DFT results

| formula | symmetry | case | method | result | observed |
|---|---|---|---|---|---|
| cubic Mn4NbZr | F-43m | uudd state | rev-vdW-DF2 | density of states within about 0.2 eV of the Fermi energy 1.806 states/eV per atom; max. atomic spin moment m_s 0.000 Bohr magnetons | - |
| tetragonal Nb5Si3 | I4/mcm | under 12 GPa | HSE06 | volume per atom 15.1 Å3/atom | Nb5Si3 (I4/mcm) at ambient pressure: volume 15.91 Å³/atom (diffraction) |
| orthorhombic Al2GaPdIr2Zr3 | Amm2 | - | PBEsol | R at 589 nm 55.85 %; 589 nm refractive index 3.805; imaginary part of the refractive index at 589 nm 3.374; 193 nm refractive index 1.212; imaginary part of the refractive index at 193 nm 2.199 | - |
| tetragonal ZnSr3 | P4/mmm | biaxially strained by +1% in the (001) plane | LDA | volume per atom 34.9 Å3/atom | - |
| monoclinic AlAu3Pd3Ni | C2 | - | r²SCAN | energy difference ΔE with respect to the C2/c ordered configuration -7.904 meV/atom | - |
| trigonal Y2SrS3 | P-3m1 | P-3m1 ordered phase, 33% dissimilar pairs | HSE06 | calculated VBM–CBM gap 0.00 eV | - |
| trigonal W2TaS2Se4 | P3m1 | under 1 GPa | TM | calculated VBM–CBM gap 0.00 eV | - |
| Rb2FeO4 | Cmcm | spins ferromagnetic | AM05 | net spin moment 0.29 Bohr magnetons per atom | - |